PBE+D3(BJ) gives AuAlTeSe (Pmm2) (at 2 GPa) a volume of 23 Å³/atom.
GW (G0W0@PBE) predicts that wurtzite MgS (P63mc) has a calculated VBM–CBM gap of 5.1 eV.
LDA gives fresnoite (TiBa2Si2O8) (-1.5% biaxial strain in the (100) plane) a cell length c of 5.033 angstrom, a calculated density of 4.679 g/cm3, a mean nearest-neighbour distance of 1.775 angstrom, a min. Si–1NN distance of 1.585 angstrom, a first-shell Si bond distance (max.) of 1.653 angstrom and a strain perpendicular to the (100) plane of 1.220 %. In experiments on unstrained TiBa2Si2O8 (fresnoite, P4bm), a = 8.518, c = 5.211 Å (single crystal, X-ray diffraction). In experiments on unstrained TiBa2Si2O8 (fresnoite, tetragonal, P4bm), the density is 4.446 g/cm³ (single crystal).
rev-vdW-DF2 predicts that WZrSnSe6 (P3m1) has a volume of 24 Å³/atom.
MACE-MPA-0 (machine-learned potential) predicts that Co3Mo3Ge2Si (P-6) has a volume of 13 Å³/atom.
LDA+SOC predicts that In2PtLi (Fm-3m) has a density of states within about 0.2 eV of the Fermi energy of 0.247 states/eV per atom and a mean magnitude of the group velocity on the Fermi surface of 10.15 10⁵ m/s.
GGA-PBEsol gives ZrHfPbBaO6 (Pmmm) (+1.5% biaxial strain in the (001) plane) a volume of 15 Å³/atom.
PET-OMat-S (machine-learned potential) predicts that TiBaTe2H2 (Pmm2) has a volume of 20 Å³/atom.
GGA-PBEsol predicts that WNb3HfC5 (R3m) (-1% biaxial strain in the (0001) plane) has a density of states within about 0.2 eV of the Fermi energy of 0.312 states/eV per atom, an energy relative to the unstrained structure of 4.393 meV per atom and a mean in-plane stress σ∥ (positive = tensile) of -6.208 GPa.
GGA-PBEsol predicts that pyrite-type MgTe2 (Pa-3) (-1.5% biaxial strain in the (111) plane) (remark: doubtful) has a direction-averaged optical dielectric constant of 11.28 and a n_avg (long-wavelength limit, mean over directions) of 3.359.
SevenNet-l3i5 (machine-learned potential) gives Cd2Ti (P6_3/mmc) a ΔEf of 0.2 eV/atom.
GGA-PBE predicts that cubic gallium(III) nitride (+1.2% biaxial strain in the (110) plane) has a volume of 12 Å³/atom. In experiments on unstrained GaN (P63mc), the volume is 11.52 Å³/atom (diffraction).
MACE-MPA-0 (machine-learned potential) gives CoPt5GeSi5 (Pm) a volume of 14 Å³/atom.
r²SCAN gives Ru2Mo2CP3 (P3m1) (+1.5% biaxial strain in the (0001) plane) a volume of 13 Å³/atom.
r²SCAN predicts that GaYSrO4 (I4mm) (at 16 GPa) (remark: doubtful: the pseudopotential, basis or grid may have caused an error) has a calculated VBM–CBM gap of 4.4 eV.
PBE+D3(BJ) predicts that trigonal tellurium (-4.5% uniaxial strain along [1-100], other dimensions held) has a mean nearest-neighbour distance of 2.919 angstrom, a min. Te–1NN distance of 2.919 angstrom and a first-shell Te bond distance (max.) of 2.920 angstrom.
GGA-PBEsol predicts that Ta2Si3C5 (I-4m2) (+0.8% biaxial strain in the (001) plane) has a density of states within about 0.2 eV of the Fermi energy of 0.421 states/eV per atom, an energy relative to the unstrained structure of 1.526 meV per atom and a mean in-plane stress σ∥ (positive = tensile) of 2.442 GPa.
SevenNet-0 (machine-learned potential) gives PbBaH6 (R-3m) an elastic tensor component C11 of 55.46 GPa, an elastic tensor component C12 of 27.10 GPa, an elastic tensor component C13 of 6.66 GPa, an elastic tensor component C33 of 68.92 GPa and an elastic tensor component C44 of -1.60 GPa.
MS2 predicts that NbInS4 (R-3m) has a density of states within about 0.2 eV of the Fermi energy of 0.464 states/eV per atom.
HSE06@PBE predicts that diamond cubic elemental silicon has a calculated VBM–CBM gap of 1.1 eV. As measured, Si (Fd-3m) has a band gap of 1.12 eV (adamantine, 300 K).
GGA-PBEsol predicts that Ni8CN (P4/mmm) (spins alternating (100) planes) has a density of states within about 0.2 eV of the Fermi energy of 1.555 states/eV per atom, a spin polarization around the Fermi energy of -48.97 % and a highest spin magnetic moment among all atomic sites of 0.685 μ_B.
GGA-PBEsol gives zinc metavanadate (C2) (+1.5% biaxial strain in the (001) plane) (remark: doubtful) a hole eff. mass (directional harmonic avg.) of 2.309 m₀.
PET-OMAD-S (machine-learned potential) gives Bi5SbTe6 (P3m1) (remark: doubtful: it includes the strain energy of another functional's geometry) a ΔEf of -0.2 eV/atom.
r²SCAN predicts that rock-salt BaS (Fm-3m) has a calculated smallest direct gap of 2.693 eV. When it is measured, the smallest direct gap is 3.94 eV (NaCl structure, 2 K, at X).
PW91 predicts that Zr4Co7Ge6 (Im-3m) (+1.6% biaxial strain in the (001) plane) has a density of states within about 0.4 eV of the Fermi energy of 0.520 states/eV per atom.
r²SCAN gives SnPd2Ag (F-43m) a calculated VBM–CBM gap of 0.0 eV.
PET-MAD-S 1.6+D3(BJ) (machine-learned potential) gives ordered HgS0.6Se0.4 (R3m) a volume of 27 Å³/atom.
HSE06@PBE predicts that PbMgO2 (P4mm) (on the lattice of MgSnO2) has a calculated VBM–CBM gap of 2.9 eV.
PBE+D3(BJ) gives VMoSSeTe2 (P3m1) (at 1.5 GPa) a (V − V0)/V0 of -2.761 %.
HSE gives TlScS2 (P6_3/mmc) (+1.8% shear strain between [0001] and [1-100]) a calculated VBM–CBM gap of 1.4 eV. Experiment gives unstrained TlScS2 (P63/mmc) a band gap of 1.51 eV (optical).
GGA-PBE gives face-centered cubic cobalt metal a volume of 11 Å³/atom. Experiment gives Co (Fm-3m) a volume of 11.13 Å³/atom (291 K, diffraction).
r²SCAN gives simple cubic elemental antimony an a of 3.094 angstrom, a calculated density of 6.827 g/cm3, a mean nearest-neighbour distance of 3.094 angstrom and a smallest separation between any antimony atom and another atom of 3.094 angstrom. Measurements on it find a = 3.16 Å (diffraction). Measurements on Sb (R-3m) find a density of 6.69 g/cm³ (300 K).